Crystal  Symmetry  Case  Theory  Remark  Result  expt.
Sn2PbSrO6  R3, #146  uniaxially strained by +1.6% along [0001]  DFT-PBEsol  -  lowest optical phonon at the zone centre (negative if imaginary) 87.90 cm⁻¹; mean electronic relative permittivity 4.732; long-wavelength refractive index (mean over directions) 2.175; birefringence (extraordinary less ordinary index) -0.016  -
PtS  P42/mmc  -  DFT (LDA)  -  volume 17.9 Å³/atom  volume = 18.36 Å³/atom (diffraction)
AlTa2C MAX phase  P6_3/mmc, #194  -  HSE03  -  calculated band gap 0.00 eV  band gap = 0 eV (211 MAX phase, a metal, no gap)
GaBiF6  R-3, #148  -  DD-RSH-CAM  -  calculated smallest direct gap 9.436 eV  -
B2 zirconium cobalt  Pm-3m, #221  -  DFT-HSE06  not the ground state  net magnetic moment 0.50 μB/atom  -
TlAl2Ir3Mn3Ta3  Imm2, #44  (001) plane strained biaxially by -2.25%  HISS  -  calculated band gap 1.29 eV  -
chalcopyrite GaInAs2  -  -  PET-OMat-S (machine-learned potential)  -  volume 26.6 Å³/atom  -
Co4RhZr  F-43m, #216  -  DFT-PBEsol  -  density of states within about 0.2 eV of the Fermi level 1.271 states/eV per atom; spin polarisation near the Fermi level -67.18 %; shear modulus (Hill average) 88.50 GPa; Young's modulus (Hill average) 234.1 GPa; elastic constant C11 329.9 GPa; elastic constant C12 164.9 GPa  -
BSi2P  I-42d, #122  P = 8 GPa  vdW-DF3-opt1  without LO-TO splitting  highest zone-center phonon frequency 813 cm-1  -
Al2Sc2GeO8  C2/m, #12  -  MACE-MPA-0+D3(BJ) (machine-learned potential)  -  shear modulus (Hill average) 70.78 GPa; Young's modulus (Hill average) 184.6 GPa; highest zone-centre vibration of the computed cell 772.4 cm⁻¹; Poisson's ratio (Hill average) 0.304; longitudinal speed of sound in a polycrystal 7.757 km/s; transverse speed of sound in a polycrystal 4.114 km/s  -
Au5Ag3V2  Amm2, #38  -  DFT-PBEsol  doubtful  bulk modulus 151 GPa  -
Ta2TiSi3C6  P3m1  -  DFT-PBEsol  without LO-TO splitting  highest zone-center phonon frequency 769 cm-1  -
Cu6TiIr  P4/mmm, #123  -  DFT-r2SCAN  -  volume 12.5 Å³/atom  -
BiInScO2  I4mm, #107  -  DFT-r2SCAN  doubtful: the cell and its end members may not have kept one structure  energy of mixing from Sc2BiO2 and In2BiO2 in the I4/mmm structure 4.471 meV/atom  -
In2PBi  I-42d, #122  -  DFT (LDA)  -  volume 30.1 Å³/atom  -
Fr2AsIBr4  I4mm, #107  in the Fr2PIBr4 lattice  DFT-PBEsol  without LO-TO splitting  highest zone-center phonon frequency 229 cm-1  -
ZnCd3Te4  I-42m  -  DFT-PBEsol  without LO-TO splitting  highest zone-center phonon frequency 174 cm-1  -
orthorhombic lead(II) oxide  -  (100) plane strained biaxially by -0.5%  DFT-HSE06  -  calculated band gap 2.94 eV  unstrained PbO (orthorhombic beta, Pbcm): band gap = 2.5 eV
GeSi9  Imm2  -  DFT-HSE06  -  calculated smallest direct gap 1.391 eV  -
ZnV2Te4  C2/m  -  HSE12  -  density of states within about 0.2 eV of the Fermi level 0.098 states/eV per atom; spin polarisation near the Fermi level 53.03 %; largest spin moment on one atom 2.285 μB  -
As4S3O  P1, #1  (001) plane strained biaxially by -1.5%  rVV10  -  lowest optical phonon at the zone centre (negative if imaginary) 45.84 cm⁻¹  -
Na2ZnGeSe4  Pc  -  DFT-PBEsol  -  bulk modulus 21 GPa  -
Cd2SSe  P-4m2, #115  (110) in-plane biaxial strain of +4.5%, no out-of-plane cell relaxation  B3LYP  -  calculated smallest direct gap 1.572 eV  -
Zn4S3Se  R3m  -  r2SCAN+rVV10  -  volume 20.1 Å³/atom  -